Calculated properties

We ran HSE06 hybrid DFT on tetragonal CoCuAuNi2 (#99) (remark: doubtful: the cell isn't fully relaxed) and found that its magnetic moment is 0.83 μ_B/atom.
We ran r²SCAN+rVV10 on hexagonal RhCo3 (#187) (uniaxial [0001] strain of +1%, laterally clamped) and found that its magnetic moment is 1.50 μ_B/atom.
We ran r2SCAN meta-GGA on shandite Co3Sn2S2 and found that its magnetic moment is 0.14 μ_B/atom. In the lab, it shows a saturation moment per atom of 0.12 μB (shandite, single crystal, 5 K, VSM hysteresis loop with fit).
When tetragonal copper(II) tantalate (#113) is calculated with PBEsol+SOC, the magnetic moment is 0.11 μ_B/atom.
When CuOF (Pna21) is calculated with HSE06+D3(BJ), the magnetic moment is 0.17 μ_B/atom.
When monoclinic Co2Ru4Ni6Cu3 (#12) (uniaxial [010] strain of -2.25%, laterally clamped) is calculated with HSE06 hybrid DFT (remark: doubtful: the run may have ended in a false, metastable or unconverged electronic or spin state), the magnetic moment is 0.69 μ_B/atom.
We ran DFT (PBEsol) on orthorhombic RuNi5 (#38) ((010) biaxial strain, ε = +2.4%) and found that its magnetic moment is 0.58 μ_B/atom.
We ran DFT (PBEsol) on orthorhombic Ti5Cu6Al (#71) ((010) biaxial strain, ε = +1.6%) and found that its magnetic moment is 0.30 μ_B/atom.
We ran TM on orthorhombic LaMn2Si2N (#65) (-0.5% [100] uniaxial strain) and found that its magnetic moment is 0.00 μ_B/atom.
When tetragonal CaMnIrGe2 (#119) is calculated with r2SCAN meta-GGA, the magnetic moment is 0.58 μ_B/atom.
We ran HSE06 hybrid DFT on monoclinic PtFe4Ni3 (#5) (+3% [100] uniaxial strain) and found that its magnetic moment is 1.87 μ_B/atom.
We ran r²SCAN+D3(BJ) on monoclinic Sr2HfIrO6 (#12) and found that its magnetic moment is 0.10 μ_B/atom.
We ran r2SCAN meta-GGA on MnFeCo2Ni (Fmm2) (+1.2% biaxial strain in the (001) plane) and found that its magnetic moment is 1.99 μ_B/atom.
We ran r²SCAN+SOC on tetragonal LaNiCoSn2 (#129) and found that its magnetic moment is 0.20 μ_B/atom.
We ran r²SCAN+rVV10+SOC on MnS2 (R-3m) and found that its magnetic moment is 1.00 μ_B/atom.
We ran SCAN+rVV10 on TaNbRuCo3 (R3m) (remark: doubtful) and found that its magnetic moment is 0.81 μ_B/atom.
We ran mBJ on MnPdO4 (C2/m) and found that its magnetic moment is 0.50 μ_B/atom.
When EuAu (Cmcm) (+1.6% biaxial strain in the (001) plane) is calculated with DFT (PBEsol), the magnetic moment is 3.56 μ_B/atom.
We ran GAM on orthorhombic Y2FeC (#71) (ferromagnetic (110) planes stacked antiferromagnetically) and found that its magnetic moment is 0.00 μ_B/atom.
We ran DFT (PBEsol) on V2IrCo (R-3m) (remark: not the ground state) and found that its magnetic moment is 0.00 μ_B/atom.
We ran BEEF-vdW on trigonal NbMo3Se5Te3 (#156) and found that its magnetic moment is 0.05 μ_B/atom.
We ran r²SCAN+rVV10 on rhombohedral AuNiF6 (#148) and found that its magnetic moment is 0.12 μ_B/atom.
When tetragonal Cs3FeS4 (#139) is calculated with vdW-DF-C09 (remark: not the ground state), the magnetic moment is 0.51 μ_B/atom.
We ran LDA (VWN) on VCu3 (P63/mmc) (remark: not the ground state) and found that its magnetic moment is 0.39 μ_B/atom.
When trigonal TaFeTe2 (#156) (↑↑↓) is calculated with MVS, the magnetic moment is 0.13 μ_B/atom.
We ran r2SCAN meta-GGA on tetragonal Mn4Ni5 (#139) (remark: not the ground state) and found that its magnetic moment is 2.02 μ_B/atom.
When tetragonal CuSn2Zn3O6 (#99) is calculated with rev-vdW-DF2, the magnetic moment is 0.02 μ_B/atom.
We ran HSE06 hybrid DFT on trigonal NaMnVF6 (#149) and found that its magnetic moment is 0.78 μ_B/atom.
When hexagonal Fe3In (#194) (parallel spins) is calculated with r2SCAN meta-GGA, the magnetic moment is 1.95 μ_B/atom.
When SnTiH6 (Fm-3m) is calculated with r2SCAN meta-GGA, the magnetic moment is 0.25 μ_B/atom.
When gamma′-trinickel aluminide is calculated with HSE06 hybrid DFT, the magnetic moment is 0.31 μ_B/atom. In experiments on it, the saturation moment per atom is 0.0575 μB (L12).
When orthorhombic FeCo10Ni (#25) (15 GPa) is calculated with HSEsol, the magnetic moment is 1.81 μ_B/atom.